First-principles data

When Ge incorporated on the Si sublattice (Ge$_{Si}$) in SrAl$_3$Si (I4mm, No. 107) (site fraction 1/5) is calculated with DFT-r2SCAN, the length of lattice vector a is 4.457 Å, the c-axis lattice parameter is 10.72 Å, the ⟨d⟩ from the doped site to its 5 NNs is 2.652 Å and the change in average atomic volume is 0.476 %. We ran DFT-r2SCAN on L21 Co$_2$FeAl and found that its length of lattice vector a is 5.657 Å. When it is measured, a = 5.74 Å. We ran DFT-HSE06 on NaIn$_2$I$_3$ (Immm, No. 71) and found that its length of lattice vector a is 4.774 Å, its length of lattice vector b is 6.904 Å, its c-axis lattice parameter is 14.77 Å, its crystallographic density D$_x$ is 4.321 g/cm³, its average distance from each atom to its closest neighbor is 3.346 Å and its smallest interatomic separation is 3.255 Å. When Pt4AgCu5 (P4/mmm) is calculated with DFT-r2SCAN, the length of lattice vector a is 2.761 Å, the c-axis lattice parameter is 17.88 Å, the crystallographic density D$_x$ is 14.69 g/cm³, the average distance from each atom to its closest neighbor is 2.636 Å and the smallest interatomic separation is 2.618 Å. We ran DFT-r2SCAN on Mg$_2$BiO$_4$ (I4$_1$/amd, No. 141) and found that its length of lattice vector a is 6.246 Å and its c-axis lattice parameter is 8.834 Å. We ran DFT-PBEsol on CaV2O6 (C2/m) and found that its length of lattice vector a is 10.64 Å, its length of lattice vector b is 3.614 Å and its c-axis lattice parameter is 7.162 Å. When it is measured, a = 10.049, b = 3.671, c = 7.033 Å (powder XRD, on the paper's own axes). We ran DFT-r2SCAN on Mn incorporated on the Sb sublattice (Mn$_{Sb}$) in Y$_8$Sb$_3$Te$_4$S (R-3m, No. 166) (site fraction 1/6) and found that its length of lattice vector a is 8.586 Å, its c-axis lattice parameter is 21.40 Å, its ⟨d⟩ from the doped site to its 6 NNs is 2.649 Å and its change in average atomic volume is -0.388 %. When Ni6In2N (Fm-3m) is calculated with DFT-r2SCAN, the length of lattice vector a is 7.532 Å. We ran DFT-r2SCAN on SrZnSi (P-6m2, No. 187) and found that its length of lattice vector a is 4.227 Å, its c-axis lattice parameter is 4.643 Å, its crystallographic density D$_x$ is 4.185 g/cm³, its average distance from each atom to its closest neighbor is 2.750 Å and its average distance from Si to its 3 nearest neighbors is 2.441 Å. In the lab, SrZnSi (Ni2In type, P63/mmc) shows a density of 4.13 g/cm³ (direct density measurement). When La incorporated on the W sublattice (La$_{W}$) in hexagonal WN (P-6m2, No. 187) (site fraction 1/18) is calculated with DFT-r2SCAN, the length of lattice vector a is 2.891 Å, the c-axis lattice parameter is 3.041 Å, the ⟨d⟩ from the doped site to its 6 NNs is 2.469 Å and the change in average atomic volume is 8.025 %. When ZrW$_2$Mo$_3$N$_6$ (P312, No. 149) is calculated with DFT-PBEsol, the length of lattice vector a is 4.969 Å, the c-axis lattice parameter is 5.719 Å, the crystallographic density D$_x$ is 11.28 g/cm³, the average distance from each atom to its closest neighbor is 2.164 Å and the average distance from Mo to its 6 nearest neighbors is 2.192 Å. We ran DFT-r2SCAN on RuRhCo (I4mm, No. 107) and found that its length of lattice vector a is 2.661 Å and its c-axis lattice parameter is 10.86 Å.